Simulation summary

Calculations on the (010) facet of wolframite InTaO4 (11.6 Å thick film) with BLYP yield a calculated direct gap E_g,dir of 3.196 eV.
Calculations on the (10-10) facet of KSnAs in P63mc, no. 186 (3.6 Å thick film) with HSEsol yield a calculated direct gap E_g,dir of 1.303 eV.
With PBEsol, we obtain for the (010) facet of Be2CdZnTe3Se in Cm, no. 8 (4.1 Å thick film) a calculated direct gap E_g,dir of 2.640 eV.
Calculations on the (010) facet of Li2PdO2 in Immm, no. 71 (7.6 Å thick film) with revPBE yield a calculated direct gap E_g,dir of 1.416 eV.
Calculations on the (11-20) facet of CuPt-ordered Ga0.5Al0.5As (4.0 Å thick film) with HSE06@PBE yield a calculated direct gap E_g,dir of 2.555 eV.
With PBE, we obtain for the (11-20) facet of ordered Sc0.5Ga0.5N in R-3m, no. 166 (7.7 Å thick film) a calculated direct gap E_g,dir of 0.856 eV.
With PBEsol, we obtain for ordered Hf0.5Zr0.5O2 in Pc, no. 7 a calculated direct gap E_g,dir of 4.141 eV.
Calculations on the (001) facet of TiO2 in Pnma, no. 62 (18.1 Å thick film) with B3LYP yield a calculated direct gap E_g,dir of 4.446 eV. As measured, bulk TiO2 (anatase, I41/amd) has a smallest direct gap of 3.98 eV (experiment quoted from earlier work).